First-principles data

rev-vdW-DF2 gives SnSi<sub>2</sub> (space group Imm2) (remark: doubtful: the k-points may have missed a band edge, or a crossing of bands) a mean electron mass of 0.22 electron masses.

PBEsol gives PtCo<sub>5</sub>Si<sub>3</sub> (space group Amm2) (lattice parameters set to PtPd<sub>5</sub>Si<sub>3</sub> values) a computed band gap of 0.00 eV.

PBE predicts that InGaPSb (space group Pmm2) (remark: without LO-TO splitting) has a top optical phonon of 287 cm⁻¹.

r²SCAN0 gives InGa<sub>2</sub>As<sub>3</sub> (space group P3m1) a computed band gap of 1.59 eV.

PBEsol gives Pb<sub>2</sub>TiSnO<sub>6</sub> (space group P4mm) (ε<sub>biax</sub> = +2% in the (001) plane) an energy relative to the unstrained cell of 6.531 meV/atom and a mean in-plane stress, positive in tension of 4.349 GPa.

PBE gives Sn<sub>6</sub>SSe<sub>5</sub> (space group C2/m) an energy of formation of -0.43 eV per atom.

PBE+U predicts that RbKFeO<sub>2</sub> (space group P2<sub>1</sub>2<sub>1</sub>2<sub>1</sub>) has a largest spin moment on one atom of 3.670 μB.

LDA predicts that LaCrGe<sub>3</sub> (space group P6<sub>3</sub>/mmc) (ε<sub>biax</sub> = -2% in the (0001) plane) has a net moment of 0.24 μB per atom. In the lab, unstrained LaCrGe3 (hexagonal, P63/mmc) shows a saturation moment per atom of 0.25 μB.